compound; symmetry; system; expt.; functional; remark; enthalpy of formation [eV/atom]
Ir2SnPb; #187; -; -; HSE06; doubtful: it includes the strain energy of another functional's geometry; -0.1
PtZnO2; #166; -; -; PBEsol; -; -0.8
BaMg2AuCd; I4mm; -; -; HSE06; -; -0.4
ScTiGe; #129; -; -; LDA; doubtful: it includes the strain energy of another functional's geometry; -0.8
AgNiIn2; #187; -; -; r2SCAN; -; 0.1
La2Au8InAg; #115; 1:1 superlattice; -; PET-OMat-S (machine-learned potential); -; -0.5
ScCoB2; Amm2; -; -; RPA@r2SCAN; doubtful: it includes the strain energy of another functional's geometry; -0.3
Fe3AlGe2; #123; -; -; RPA@r2SCAN; -; -0.1
Mo2AsP; #25; 4:4 superlattice; -; OFR2; doubtful: it includes the strain energy of another functional's geometry; -0.5
PtAuNiGa; #129; 1:1 superlattice; -; SevenNet-l3i5 (machine-learned potential); -; -0.3
Pb4Cd2Se3S3; #47; 1:1 superlattice; -; HSE06; -; -0.6
Pd2AgZn; P4/mmm; -; -; LDA; doubtful: it includes the strain energy of another functional's geometry; -0.3
TlRbLi2TeSe; #6; 2:2 superlattice; -; PBEsol; -; -0.9
NiRuAl3; Cmme; 2 + 2 superlattice; -; PBEsol; -; -0.6
CsCl-type HfRu; -; -; formation enthalpy -184 kJ/mol (by calorimetry); r2SCAN; -; -0.9
Nb5Ru; #12; -; -; PET-OMAD-S (machine-learned potential); -; -0.1
cubic BZO; -; -; formation enthalpy -1780 kJ/mol (298 K, Barin's thermochemical tables); r2SCAN; -; -3.7
triiron aluminide (Fe3Al); #223; -; Fe3Al (Fm-3m): formation enthalpy -78 kJ/mol, or -0.202 eV/atom (assessed experimental data); optPBE-vdW; -; -0.1
ZrTiTe2; #187; 4:4 superlattice; -; r2SCAN; -; -0.9
Nb2Ir2SiGe; #187; -; -; PBEsol; -; -0.7
Hf2Ni8AgHg; #31; 2:2 superlattice; -; LDA; doubtful: it includes the strain energy of another functional's geometry; -0.4
HfPd2Cu; #123; -; -; RPA@r2SCAN; -; -0.5
molybdenum monoarsenide (MoAs); #187; -; -; RPA@r2SCAN; -; -0.3
Zn2SiGeP4; Pc; 2 + 2 superlattice; -; HSE06; doubtful: it includes the strain energy of another functional's geometry; -0.2
MnFeNi4Si2; #123; -; -; MACE-MPA-0 (machine-learned potential); -; -0.4
InAg3Sb; #59; -; -; PBEsol; -; 0.0
AgLaPdPtAl2; #13; 2:2 superlattice; -; r2SCAN+SOC; -; -0.8
SbTeSe; C2/m; -; -; PBEsol; -; -0.1
triiron carbide (Fe3C); #182; -; Fe3C (cementite, Pnma): formation enthalpy 21 kJ/mol, or 0.0544 eV/atom; r2SCAN-L; doubtful: it includes the strain energy of another functional's geometry; 0.1
Ga4Se4TeS; #44; 1:1 superlattice; -; r2SCAN; -; -0.7
Sc2SeSF2; #11; 2:2 superlattice; -; HSE06; -; -2.8
HfTiGe; P4/mbm; 1 + 1 superlattice; -; r2SCAN-L; doubtful: it includes the strain energy of another functional's geometry; -0.6